With r2SCAN, we obtain for ScMg2Si2 (space group C2/m, no. 12) a magnetic moment per atom of 0.00 μB per atom.
Calculations on SrTiC (space group P4/nmm) with r2SCAN yield a V/N of 26.2 Å³ per atom.
With r2SCAN, we obtain for LaMnSiB3 (space group I4/mmm) a shear modulus of 99 GPa and an E of 233 GPa.
Calculations on NaLiTi2H2F12 (space group C2/c, no. 15) with derived from DFT (r2SCAN) yield an Eg (r2SCAN starting point of G0W0) of 5.21 eV.
With r2SCAN+rVV10, we obtain for Cs3InBi2 (space group Ibam, no. 72) a V/N of 48.2 Å³ per atom.
Calculations on Fe4CoB3 (space group I4/mcm, no. 140) with r2SCAN yield a V/N of 8.9 Å³ per atom.
Calculations on FeScSe3 (space group P-6m2, no. 187) with r2SCAN+rVV10 yield a ΔEf of -0.97 eV per atom.
Calculations on CaLaCo2Ni6B2 (space group Cmmm, no. 65) with r2SCAN yield a shear modulus of 62 GPa and an E of 161 GPa.
Calculations on SrLaMo (space group P-1, no. 2) with the learned potential PET-MAD, at its own relaxed structure and not DFT's yield a volume after relaxation with a machine learning potential of 36.73 Å³ per atom, a ML-potential energy of formation for structures optimised with the same potential of 0.079 eV per atom and a machine-learned force field energy above the hull of competing phases at MLFF-optimised geometries of 79 meV atom⁻¹.
With r2SCAN+U, we obtain for Cd2FeOsO6 (space group P21/c, no. 14) a shear modulus of 77 GPa and an E of 205 GPa.
Calculations on Zr3Nb2Ge3 (space group Cmcm) with r2SCAN yield a V/N of 18.7 Å³ per atom.
With r2SCAN, we obtain for rock-salt TiN (space group Fm-3m) (no spin) a V/N of 9.5 Å³ per atom. Experiment gives TiN (Fm-3m) a volume of 9.49 Å³/atom (diffraction).
With HSE06, we obtain for ClF·HF (space group P21/m) a theoretical bandgap energy of 4.62 eV.
Calculations on Y2Sc3Ni3 (space group R3m, no. 160) with r2SCAN yield a magnetic moment per atom of 0.00 μB per atom.
With r2SCAN+DMFT at 600 K with a fixed double counting, paramagnetic, we obtain for HfNbFe3Rh (space group P4mm, no. 99) a DMFT-calculated electronic gap of the paramagnet of 0.0 eV, a largest equal-time local moment ⟨m_z²⟩^(1/2) from dynamical mean-field theory (DMFT) of 2.54 μB and a largest long-lived local moment of the paramagnet along a single axis from dynamical mean-field theory of 2.18 μB.
Calculations on FeMoO4 (space group Pnc2, no. 30) with r2SCAN+U yield a bulk modulus B of 197 GPa.